Computed values

ZrHf (space group R-3m) by LDA -> formation energy from the elements 0.0 eV per atom
zinc-blende MgSe by PBE -> ε<sub>s</sub> 7
Mg<sub>2</sub>SiO<sub>4</sub> (space group P-3m1), uniaxially strained by +2% along [0001], zero transverse strain by PBEsol -> min. optical phonon freq. at Γ (imag. as negative) 141.4 1/cm
WSnO<sub>5</sub> (space group I4mm) by r2SCAN -> mass density 4.907 g/cm^3, mean distance to the closest neighbouring atom 1.852 angstrom, cell parameter a 5.281 angstrom, cell parameter along the c axis 9.281 angstrom, mean distance between the tin site and the 5 closest atoms 1.983 angstrom
In3Sb2As (space group P3m1), +0.75% shear strain between [0001] and [11-20] by RPBE -> E(ε) − E(0) 0.115 meV/atom, shear stress 0.136 GPa
La<sub>4</sub>Se<sub>3</sub> (space group R-3m) by PET-OMat-S (machine-learned potential) -> Voigt–Reuss–Hill shear modulus 20.73 GPa, Young's modulus (Voigt–Reuss–Hill average) 54.44 GPa, elastic stiffness coefficient c<sub>11</sub> 77.71 GPa, elastic stiffness coefficient c<sub>12</sub> 23.10 GPa, elastic stiffness coefficient c<sub>13</sub> 41.20 GPa, elastic stiffness coefficient c<sub>33</sub> 72.26 GPa
MoWS<sub>2</sub>Te<sub>2</sub>, two-dimensional (2D) nanosheet, biaxial strain ε<sub>∥</sub> = +2.4% by rev-vdW-DF2 -> E(ε) − E(0) 14.52 meV/atom, average in-plane stress σ<sub>2D</sub> (+ tensile, − compressive) 2.825 N/m
B2 MoW by LDA (remark: doubtful) -> mean Fermi velocity ⟨v<sub>F</sub>⟩ 6.142 10⁵ m/s
CsO<sub>3</sub>Cl (space group R3m) by GW (G0W0@PBE) (remark: doubtful: the step to a band edge, which was taken from another method's bands, may not hold here) -> calculated minimum direct band gap 8.658 eV
NiAg3In8 (space group C2) by PET-OMat-S (machine-learned potential) -> K<sub>0</sub> 54 GPa
SnSi3 (space group R3m) by HSEsol (remark: doubtful: the step to a band edge, which was taken from another method's bands, may not hold here) -> calculated band gap E<sub>g</sub> 0.6 eV
CdSnSSe (space group Pm), +3% biaxial strain in (001), no Poisson relaxation by optB88-vdW -> DOS within ~0.2 eV of E<sub>F</sub> 0.035 states/eV per atom
Pd8In3Sn (space group P-6m2), at 12 GPa by SCAN -> DOS within ~0.4 eV of E<sub>F</sub> 0.336 states/eV per atom
Hf<sub>2</sub>LaNaO<sub>6</sub> (space group Imm2) by r2SCAN -> mass density 7.774 g/cm^3, mean distance to the closest neighbouring atom 2.129 angstrom, cell parameter a 5.745 angstrom, length of lattice vector b 8.017 angstrom, cell parameter along the c axis 5.703 angstrom, mean distance between the hafnium site and the 6 closest atoms 2.071 angstrom
Na<sub>3</sub>BN<sub>2</sub> (space group P2<sub>1</sub>/c), +1.6% biaxial strain in (100), no Poisson relaxation by rev-vdW-DF2 -> average electron effective mass 0.45 m₀
Cu<sub>3</sub>Co (space group R-3m) by AM05 -> net magnetic moment μ 0.4 μB/atom
Ru<sub>4</sub>NbTaTi<sub>2</sub> (space group P4/mmm) by PET-OMAD-S (machine-learned potential) -> min. optical phonon freq. at Γ (imag. as negative) 123.1 1/cm
CuPt-ordered In<sub>2</sub>PAs, ε_[0001] = +1%, uniaxial by PBE -> min. optical phonon freq. at Γ (imag. as negative) 48.52 1/cm
Al<sub>10</sub>MoW (space group P312) by PBEsol -> formation energy from the elements -0.2 eV per atom
Cd<sub>2</sub>TeSe (space group P4mm) by HSE06 -> calculated band gap E<sub>g</sub> 0.0 eV
CdMnSeTe (space group P3m1) by PBE -> mass density 6.405 g/cm^3, mean distance to the closest neighbouring atom 2.831 angstrom, cell parameter a 4.078 angstrom, cell parameter along the c axis 6.729 angstrom, mean distance between the cadmium site and the 7 closest atoms 2.999 angstrom
VNb<sub>2</sub>TaO<sub>10</sub> (space group Pm) by r2SCAN -> volume 16 Å^3/atom
NbZrCN (space group P4/mmm), P4/mmm ordered phase, 67% dissimilar pairs by r2SCAN+D3(BJ)-ATM -> volume 12 Å^3/atom
YLu<sub>2</sub>N<sub>3</sub> (space group Immm) by r2SCAN -> min. optical phonon freq. at Γ (imag. as negative) 111.4 1/cm
LiNbO3-type TaLiO<sub>3</sub>, ε_[11-20] = -0.75%, uniaxial by r2SCAN -> hole conductivity effective mass (directional harmonic mean) 2.043 m₀, E(ε) − E(0) 0.391 meV/atom, uniaxial stress σ (positive in tension) -1.593 GPa
VTiSi<sub>4</sub> (space group Amm2), (001)-plane biaxial strain: +1.2% by PBEsol -> volume 14 Å^3/atom
α-quartz SiO<sub>2</sub> by r2SCAN -> volume 13 Å^3/atom [experiment: volume 12.56 Å³/atom (diffraction)]
Sn<sub>2</sub>MnCs<sub>4</sub>O<sub>7</sub> (space group P-1) by PBE+U -> net magnetic moment μ 0.4 μB/atom
KI (space group Fm-3m), at 4.5 GPa by HSE06@PBE -> calculated minimum direct band gap 5.420 eV [experiment: KI (Fm-3m) at ambient pressure: band gap 6.3 eV (direct)]
PbHgS2 (space group Amm2) by r2SCAN+rVV10 -> DOS within ~0.2 eV of E<sub>F</sub> 0.279 states/eV per atom, mean Fermi velocity ⟨v<sub>F</sub>⟩ 3.784 10⁵ m/s
GaIn<sub>2</sub>Sb<sub>3</sub> (space group Imm2) by PBEsol+D3 -> min. optical phonon freq. at Γ (imag. as negative) 37.89 1/cm
cubic Na<sub>3</sub>SbS<sub>4</sub>, ε_[111] = +2%, uniaxial by HSE06@PBE -> calculated minimum direct band gap 2.966 eV